Calculated properties

CaHOI [P63mc], pressure: 1.5 GPa / r2SCANh / theoretical E_g (direct): 4.596 eV
zinc silicate [I-42d] / mTASK / theoretical E_g (direct): 4.947 eV [expt.: Zn2SiO4 (willemite, R-3): band gap 5.4 eV]
SnCl2 [C2/m], +2.4% biaxial strain in the (100) plane / DD-RSH-CAM / theoretical E_g (direct): 3.847 eV [expt.: unstrained SnCl2 (Pnma): band gap 3.9 eV (300 K, diffuse reflectance)]
TiGeO4 [I-4m2], -1.2% isotropic strain within the (110) plane / PBEsol+U / theoretical E_g (direct): 2.867 eV
LaLu3O6 [R3] / DFT (LDA) / theoretical E_g (direct): 3.899 eV
HfOSe [P4/nmm], cell parameters taken from HfOS / hybrid DFT (HSE06) / theoretical E_g (direct): 1.239 eV
LaYTa2O8 [C2] / DFT (PBEsol) / theoretical E_g (direct): 4.134 eV
Ag2InBS4 [I-4] / DD-r2SCANH / theoretical E_g (direct): 2.649 eV
BSe [R-3m] / r2SCAN+D3(BJ) / theoretical E_g (direct): 3.270 eV
BeHgS2 [R3m] / hybrid DFT (HSE06) / theoretical E_g (direct): 1.897 eV
BiSAt [P21/m] / rVV10 / theoretical E_g (direct): 1.223 eV
CaCd2ZnTe4 [I-4] / hybrid DFT (HSE06) / theoretical E_g (direct): 2.069 eV